Calculated properties

The (010) surface of Co2Pt2Cu (space group Imm2) (7.2 Å film) was studied in SevenNet-0 (machine-learned potential), where its E_surf equals 1.73 J m-2.
Sr2Pd6BSi (space group C2/m) was studied in PBEsol, where its D(E) averaged from about 0.4 eV below to about 0.4 eV above EF equals 0.382 states/eV per atom.
A C-on-N substitution (site 1 of 7) in Hf₃Ti₄N₇ (space group I4mm, no. 107) (14.3% C doping) was studied in OFR2, where its D(E) averaged from about 0.4 eV below to about 0.4 eV above EF equals 0.346 states/eV per atom.
Within AM05, MoSi2-type Ti₂Pd (space group I4/mmm, no. 139) (remark: doubtful: it includes the strain energy of another functional's geometry) is found to have a formation enthalpy of -0.46 eV per atom.
Within PBEsol, a neutral Sn vacancy in Pd₆Sn₂Te (space group P-62m, no. 189) (simulation box of 27 atoms) is found to have a D(E) averaged from about 0.4 eV below to about 0.4 eV above EF of 0.351 states/eV per atom.
Within PBEsol, the (100) surface of Sr2Fe2OSe2F2 (space group I4/mmm) (4.0 Å film) is found to have a net spin moment of 0.88 μ_B/atom.
A two-dimensional crystal of YHBrI was studied in r2SCAN+rVV10 (remark: doubtful), where its ionization potential equals 6.40 eV.
Within HSE06, the (10-10) surface of ScHf2Rh4Zn (space group R-3m) (6.4 Å film) is found to have a D(E) averaged from about 0.2 eV below to about 0.2 eV above EF of 0.414 states/eV per atom.
Within HSE06, V substituting for U in Cs2US4 (space group I4/mmm) (1 in 5) (remark: doubtful) is found to have a calculated width of the largest electronic gap close to EF of 0.918 eV and a calculated HOMO-LUMO gap of 0.918 eV.
Within HSE06, cubic perovskite BaRuO3 (space group Pm-3m) is found to have a net spin moment of 0.42 μ_B/atom. When BaRuO3 (Pm-3m) is measured, the saturation moment per atom is 0.16 μB (3C cubic perovskite).
Within BEEF-vdW, a Ge-on-As substitution in Pd₅CuAs (space group P4/mmm, no. 123) (1 of 4 replaced) is found to have a D(E) averaged from about 0.4 eV below to about 0.4 eV above EF of 0.610 states/eV per atom.
Within PBEsol, a Ca-on-Sr substitution in Sr₂Zn₇Al (space group C222, no. 21) (1 of 6 replaced) is found to have a substitution energy of -0.03 eV.
Sb substituting for Te (site 2 of 3) in Cd2Zn2SeTe3 (space group P3m1) (1 in 12) was studied in HSE06 (remark: doubtful: it includes the strain energy of another functional's geometry), where its substitution energy equals 1.78 eV.
ordered Ba₀.₂Ca₀.₈Te₀.₂Se₀.₈ (space group C2/m, no. 12) was studied in r2SCAN, where its volume equals 29.4 A^3/atom.
Th3P4-type La₃Te₄ was studied in AM05, where its D(E) averaged from about 0.4 eV below to about 0.4 eV above EF equals 0.774 states/eV per atom.
A (101) slab of RhAu₄ (space group I4/m, no. 87) (10.2 Å thick film) was studied in r2SCAN+SOC (remark: doubtful), where its D(E) averaged from about 0.2 eV below to about 0.2 eV above EF equals 0.744 states/eV per atom.
Within GAM, HfZr2Ni4Ge2Si2 (space group Immm) is found to have a volume of 14.2 A^3/atom.
Within optB88-vdW, a Ga-on-Al substitution (site 1 of 6) in RhCu₃Al₆ (space group P3m1, no. 156) (1 of 18 replaced) is found to have a D(E) averaged from about 0.4 eV below to about 0.4 eV above EF of 0.196 states/eV per atom.
A neutral P vacancy (next to 2 Ga and 2 In) in In3GaP2As2 (space group P-4m2) (32-atom cell, from the pure elements) was studied in r2SCAN+D3(BJ)-ATM, where its energy of formation equals 2.86 eV.
Within r2SCAN, the (311) surface of TaW (space group Fd-3m) (7.7 Å film) is found to have a ⟨dNN⟩ of 2.613 Å, a slab thickness between the outermost nuclei of 6.957 Å and a shortest interatomic distance d_min of 2.494 Å.
Within HSE06, the (100) surface of Ga2Al3As3Sb2 (space group I-4m2) (8.3 Å film) is found to have an E_surf of 0.63 J m-2.
Within LDA, a (110) slab of Ti₂FePtSb₂ (space group I-42d, no. 122) (6.4 Å thick film) (remark: doubtful: it includes the strain energy of another functional's geometry) is found to have an E_surf of 1.97 J m-2.
A (110) slab of MgAu₈Ga₂ (space group C2/m, no. 12) (7.7 Å thick film) was studied in r2SCAN, where its work function equals 4.92 eV.
Sc₃Pd₂In₃ (space group P-62m, no. 189) was studied in PET-MAD-S 1.6 (machine-learned potential), where its modulus of rigidity (Hill average) equals 49.74 GPa, its VRH-averaged elastic modulus E equals 123.1 GPa, its elastic stiffness coefficient c11 equals 151.4 GPa, its elastic stiffness coefficient c12 equals 54.98 GPa, its elastic stiffness coefficient c13 equals 48.33 GPa and its elastic stiffness coefficient c33 equals 108.4 GPa.
Ag₄Hg₂Sn₂S₅ClSe₂ (space group P1, no. 1) (intermediate defect pair) was studied in r2SCAN, where its minimum distance between the two chlorine atoms equals 4.956 Å.
Yb3AgHg2Ge3 (space group Amm2) was studied in r2SCAN, where its transverse sound velocity vt of the polycrystalline aggregate equals 1.914 km s⁻¹ and its Debye temperature from elastic constants equals 227.4 K.
Within LDA, a neutral Si-on-Mo antisite in W2MoSiC4 (space group P3m1) (32-atom cell) is found to have a D(E) averaged from about 0.4 eV below to about 0.4 eV above EF of 0.485 states/eV per atom.
Fe3Co2Ga (space group C2/m) was studied in LDA (remark: doubtful: it includes the strain energy of another functional's geometry), where its energy relative to the composition-weighted average of Co₅Ga and Fe₅Ga in their C2/m forms equals 14.66 meV/atom.
Within PBEsol, a neutral Ge vacancy (site 5 of 7) in Ge7Si3C4 (space group Cm) (42-atom cell) is found to have a D(E) averaged from about 0.4 eV below to about 0.4 eV above EF of 0.194 states/eV per atom.
Within PET-OMat-S+D3(BJ) (machine-learned potential), AlGa2Se3 (space group P-1) is found to have a volume of 24.6 A^3/atom.
A (110) slab of FePt₅ (space group P4/mmm, no. 123) (3.9 Å thick film) was studied in r2SCAN, where its D(E) averaged from about 0.2 eV below to about 0.2 eV above EF equals 1.027 states/eV per atom, its DOS spin polarization near EF equals -18.27 % and its largest atomic spin magnetic moment equals 3.620 μ_B.
Ta₃Ti₂Ru₇ (space group P-3m1, no. 164) was studied in MS0, where its D(E) averaged from about 0.4 eV below to about 0.4 eV above EF equals 1.063 states/eV per atom.